crystal; symmetry; system; experimental value; functional; calculated smallest valence-to-conduction band gap at the same k-point [eV]
zinc-blende ZnS; F-43m; +0.5% uniaxial strain along [111]; unstrained ZnS (zincblende, F-43m): band gap 3.66 eV (300 K); PBEsol; 2.064
YKTe2; R-3m, rhombohedral; on the lattice of KLaTe2; -; HSE06; 3.011
ZnBeS2; R3m, rhombohedral; +1.5% uniaxial strain along [0001], other dimensions held; -; HSE06@PBE; 4.383
rocksalt CsCl; Fm-3m, cubic; -; CsCl (Pm-3m): band gap 8.3 eV; GW (G0W0 from PBE); 7.638
zinc-blende CdSe; F-43m; -; band gap 1.7 eV (sphalerite, 300 K, direct); WC; 0.439
B3 BeS; -; at 9 GPa; -; GW (G0W0 from PBE); 7.276
KBr; Fm-3m; on the lattice of KI; unstrained KBr (Fm-3m): band gap 7.4 eV; LDA (VWN); 3.625
AuYO2; P6_3/mmc, hexagonal; on the lattice of ScAuO2; -; GLLB-SC; 3.753
CdAs2O6; P-31m, trigonal; +1.5% uniaxial strain along [0001]; -; HSE06@PBE; 4.275
LiIS3; P6_3, hexagonal; -; -; r2SCAN; 2.059
Li2CN2; I4/mmm, tetragonal; -; -; PBEsol; 3.635
wurtzite BP; P63mc; +0.8% biaxial strain in the (11-20) plane; BP (F-43m): smallest direct gap 4.25 eV (film, photo- and electroreflectance); PBE0@PBE; 4.177
matlockite-type BaFBr; P4/nmm; -; band gap 8.3 eV (excitation spectrum threshold); PBEsol; 4.658
T2-MgAl2C2; P-3m1; -1% uniaxial strain along [11-20]; -; PBEsol; 2.909
rock-salt CaSe; Fm-3m; -; smallest direct gap 4.9 eV (NaCl type, single crystal, 2 K, direct gap at X point); PW91; 2.980
AlGa2P3; P3m1, trigonal; -; -; PBEsol; 1.882
CaF2; Fm-3m, cubic; +2% biaxial strain in the (111) plane, other dimensions held; unstrained CaF2 (fluorite, Fm-3m): smallest direct gap 11.7 eV (single crystal, Γ15-Γ1 interband transition, above exciton peak, reflection spectra); LDA; 7.078
ZnHgCdTe3; P3m1, trigonal; -; -; HSE06@PBE; 0.950
PtTiSi; F-43m, cubic; on the lattice of HfPtSi; -; HSE06; 2.429
hexagonal La2O2S; P-3m1; +2.4% biaxial strain in the (0001) plane; -; PBEsol; 3.306
Al2ScN3; P3m1, trigonal; -; -; PBEsol0; 4.985
ZnSiN2; R3m, rhombohedral; -; -; LDA; 0.789
AlIn2N3; P-3m1, trigonal; -; -; HSE06@PBE; 2.264
beta-Cu2BaS2; -; -1.5% biaxial strain in the (001) plane; unstrained Cu2BaS2 (α, Pnma): band gap 2.3 eV; PBE; 0.544
ZnGeN2; R-3m, rhombohedral; -2.4% biaxial strain in the (0001) plane; unstrained ZnGeN2 (Pna21): band gap 3.3 eV (approximate value); mBJ; 2.711
wurtzite MgSe; P63mc; +1% biaxial strain in the (0001) plane; unstrained MgSe (zinc blende, F-43m): band gap 4.05 eV (300 K); GLLB-SC; 4.829
zincblende CdS; F-43m, cubic; at 2 GPa; CdS (zincblende, F-43m) at ambient pressure: band gap 2.4 eV (300 K, direct); HSE06; 1.935
pyrite-type RuS2; -; -; smallest direct gap 1.85 eV; WC; 0.767
GeS; R3m, rhombohedral; -; GeS (Pnma): smallest direct gap 1.7 eV (single crystal, 20 K, photoreflectance); revPBE; 0.308
zincblende GaP; -; at 1 GPa; GaP (zincblende, F-43m) at ambient pressure: smallest direct gap 2.78 eV (300 K, at zone centre); HSE06@PBE; 2.897
chalcopyrite InAgTe2; -; -; smallest direct gap 1.12 eV (300 K, absorption); HSE06@PBE; 0.881
B2NP; P3m1; +2.4% uniaxial strain along [1-100]; -; GW (G0W0 from PBE); 1.578